Calculated properties

## C3H12AlN in R3m, +2.4% biaxial strain in the (11-20) plane
r²SCAN+D3(BJ) results
average volume per atom: 9.5 Å^3/atom

## LaB$_{4}$C$_{4}$ in P$\bar{6}$m2, +1.2% biaxial strain in the (0001) plane
r2SCAN meta-GGA results
average volume per atom: 13.3 Å^3/atom

## copper chromium bromide (Cu$_{2}$CrBr$_{6}$) in R3
rev-vdW-DF2 results
average volume per atom: 25.2 Å^3/atom

## Ni-Cu-Al compound Ni$_{3}$Cu$_{2}$Al in C2/m
r2SCAN meta-GGA results
average volume per atom: 11.1 Å^3/atom

## V-Pt-Ga compound VPtGa in Cmcm, -4.5% uniaxial strain along [010]
HSE06 hybrid DFT results
average volume per atom: 14.7 Å^3/atom

## Co-Pt-Cu compound Co$_{3}$Pt$_{4}$Cu$_{5}$ in P3m1
PET-OMat-S (machine-learned potential) results
average volume per atom: 13.2 Å^3/atom

## ordered Ga$_{0.2}$In$_{0.8}$As$_{0.2}$Sb$_{0.8}$ in R3m, +1.5% uniaxial strain along [0001]
PET-OMAD-S (machine-learned potential) results
average volume per atom: 32.5 Å^3/atom

## ordered K$_{0.5}$Li$_{0.5}$NbS$_{3}$ in R3
MACE-MPA-0 (machine-learned potential) results
average volume per atom: 25.7 Å^3/atom

## Li2IrBr2Cl4 in P-1, -1% biaxial strain in the (001) plane
r²SCAN+D3(BJ) results
average volume per atom: 21.1 Å^3/atom

## calcium zirconium nitride (CaZrN$_{2}$) in R$\bar{3}$m
HSE06 hybrid DFT results
average volume per atom: 13.2 Å^3/atom

## indium gallium aluminum phosphide (In$_{3}$Ga$_{2}$AlP$_{6}$) in Pm, at 1.5 GPa
PET-OMAD-S+D3(BJ) (machine-learned potential) results
average volume per atom: 21.6 Å^3/atom

## C18H4F4N4Te4 in P-1
HSE06+D3 results
average volume per atom: 14.4 Å^3/atom

## AuCl$_{3}$ (auric chloride) in P2$_{1}$/c
HSE06+D3 results
average volume per atom: 28.5 Å^3/atom
experimental value: volume = 26.81 Å³/atom (diffraction)

## Co-Pd-Cu-Zn compound CoPdCu$_{4}$Zn$_{6}$ in I4/mmm
HSE06 hybrid DFT results
average volume per atom: 13.0 Å^3/atom

## Mn-Ag compound MnAg$_{3}$ in Pm$\bar{3}$m
SevenNet-l3i5 (machine-learned potential) results
remark: not the ground state
average volume per atom: 17.3 Å^3/atom

## Sr-Mg-In-Ga compound Sr$_{3}$Mg$_{3}$In$_{2}$Ga in P$\bar{6}$2m
DFT-LDA results
average volume per atom: 27.6 Å^3/atom